DFT results

When Fe3Co (phase not stated) is measured, the saturation magnetisation is 2.504 T (298 K). Calculations on D03-ordered Fe3Co with DFT-r2SCAN yield a max. atomic moment of 2.87 μ_B, a magnetisation μ0M of 2.48 T, a magnitude of the spin polarization at the Fermi level of 21 % and a magnetic energy difference ΔE = E_other − EFM (lowest-energy other order) of 290 meV per magnetic atom. With DFT-HSE06, we obtain for NaPdF3 in Pnma, #62 a theoretical smallest valence-to-conduction band separation at the same k-point of 3.84 eV, a D_calc of 4.62 g/cm³ and a ΔE vs. competing phases of 23 meV atom⁻¹. Calculations on CdZn2S3 in Imm2, #44 with DFT-HSE06 yield a theoretical smallest valence-to-conduction band separation at the same k-point of 2.73 eV, a D_calc of 4.34 g/cm³ and a ΔE vs. competing phases of 11 meV atom⁻¹. Calculations on MgTeO4 in P21/c, #14 (temperature: 300) with Boltzmann equation in r2SCAN+rVV10 yield a mean κ_lat at T = 300 K obtained by solving the phonon Boltzmann equation with r2SCAN force constants of 20.00 W/m·K, a lowest directional κL at 300 K (r2SCAN, phonon BTE) of 14.49 W/m·K, a ratio of maximum to minimum directional lattice thermal conductivity at 300 K from the Boltzmann transport equation with the r2SCAN functional of 1.84, a mean relative spectral width of the phonon modes at 300 K from Boltzmann transport theory at the r²SCAN level of 0.90 % and a r2SCAN BTE coherent share of κ_lat at 300 K of 1.24 %. Calculations on MgGeTeO6 in P-31c, #163 with DFT-r2SCAN yield a LTC in the direction of easiest heat flow at 300 K from the phonon Boltzmann equation at the r2SCAN level of 14.70 W/m·K and a relative increase in r²SCAN κ_lat at T = 300 K on removing phonon-isotope scattering of 3.42 %. As measured, SnNb2O6 (C2/c) has an optical gap of 2.33 eV (roughly, with about 2.45 eV in most powders from a flux, at an unstated temperature, by diffuse reflectance). Calculations on SnNb2O6 in C2/c with DD-RSH-CAM with spin-orbit coupling yield a theoretical bandgap of 2.82 eV. With Boltzmann equation in PBEsol, we obtain for ZnRh2O4 in Fd-3m, #227 (temperature: 300) a mean κL at 300 K (BTE, PBEsol) of 45.16 W/m·K, a smallest principal value of the PBEsol BTE lattice thermal conductivity tensor at 300 K of 45.16 W/m·K, a lattice thermal conductivity anisotropy κ_max/κ_min at 300 K (PBEsol, BTE) of 1.00, a PBEsol-BTE average phonon linewidth normalized by frequency at 300 K of 0.35 % and a relative contribution of phonon coherences to the lattice thermal conductivity at 300 K (BTE, PBEsol) of 0.93 %. With phonons alone in r2SCAN, at 300 K, we obtain for Y3Ni2Ga7 in Cmmm, #65 a r2SCAN electron mean free path at 300 K, including any spin-orbit correction of 5.3 nm and a ρph(300 K) of 32.04 μΩ·cm. With TASK, we obtain for Cu2Nb4O11 in Cc, #9 a theoretical difference between the minimum direct gap and the fundamental gap with the TASK functional of 0.28 eV. With DFT-r2SCAN, we obtain for Zr4Ga3Ge in Pmm2, #25 a net magnetization of 0.00 μB/atom. Calculations on SrTi2Bi2O in P4/mmm, #123 with r2SCAN+rVV10 yield a max. atomic moment of 0.49 μ_B, a magnetisation μ0M of 0.00 T, a magnitude of the spin polarization at the Fermi level of 0.00 % and a magnetic energy difference ΔE = E_other − EFM (lowest-energy other order) of -23 meV per magnetic atom. Calculations on SrY2Se4 in Pnma, #62 with Boltzmann equation in r2SCAN+rVV10 yield a r2SCAN BTE coherent share of κ_lat at 300 K of 12.13 %, a κ_lat anisotropy (most conductive over least conductive direction) at T = 300 K in r2SCAN with a dispersion correction of 2.71, a lattice thermal conductivity along the least conductive direction at 300 K (dispersion-corrected r2SCAN) of 1.24 W/m·K, a mean relative phonon linewidth at 300 K (dispersion-corrected r2SCAN) of 1.5 % and a mean κ_lat at T = 300 K obtained by solving the phonon Boltzmann equation with r2SCAN force constants of 2.11 W/m·K.